Calculated properties

PET-OMAD-S (machine-learned potential) predicts that AuCsBr2 [P4/nmm, no. 129] has a volume per atom of 33.2 A^3/atom.
DFT-HSE06 gives Zr$_{10}$CrW [P$\bar{1}$] (-0.8% (001) biaxial strain) a computed bandgap energy of 0.00 eV.
DFT-r2SCAN gives BaSrRhGe [R3m] (-1% (0001) biaxial strain) (remark: doubtful) a Fermi-surface average of v$_F$ of 2.420 10⁵ m/s.
HISS predicts that altaite (PbTe) has a computed min. direct gap of 1.271 eV. When it is measured, the smallest direct gap is 0.32 eV (rocksalt, 300 K, direct).
MS-PBEl gives AlGa$_2$N$_2$P [Imm2] a CBM effective mass of 0.16 mₑ.
DD-r2SCANH gives Na$_2$ZrF$_6$ [P$\bar{3}$1m] a computed min. direct gap of 13.30 eV.
DFT-r2SCAN predicts that Fe$_3$Co [Immm] (+4.5% biaxial (010) strain at constant perpendicular cell length) has a net magnetization of 2.56 Bohr magnetons per atom. In the lab, unstrained Fe0.75Co0.25 (alloy, Im-3m) shows a saturation moment per atom of 2.45 μB (magnetization).
rev-vdW-DF2 predicts that VSb3S8 [R-3m] (on the lattice of VSb3Se8) has an electronic density of states near the Fermi level (within about 0.4 eV) of 0.422 states/eV per atom, a spin polarisation of the electronic states near the Fermi level of 1.66 % and a maximum spin magnetic moment on a single atom of 0.392 μ_B.
DFT-PBEsol gives GdOH [R-3m] (+3% biaxial strain in the (0001) plane) a volume per atom of 13.5 A^3/atom.
DFT-r2SCAN predicts that LuInCu$_2$Te$_4$ [P2/m] has a median ħω of optical transitions of 3.182 eV.
DFT (LDA) gives CoNiCu [P3m1] (under an applied pressure of 4 GPa) an electronic density of states near the Fermi level (within about 0.2 eV) of 1.008 states/eV per atom, a Fermi-surface average of v$_F$ of 3.081 10⁵ m/s, a spin polarisation of the electronic states near the Fermi level of -62.73 %, a maximum spin magnetic moment on a single atom of 1.450 μ_B, a magnetocrystalline anisotropy per atom (positive favours an easy axis over an easy plane) of 0.042 meV per atom and a magnetocrystalline anisotropy energy per unit volume (positive values favor an easy axis) of 0.658 MJ/m³.
HSE06+D3 predicts that PbRuO$_3$ [P2$_1$/m] has a shortest center-to-vertex distance in the Pb coordination polyhedron of 2.318 Å and a longest Pb–neighbour distance in the first coordination sphere of 2.400 Å.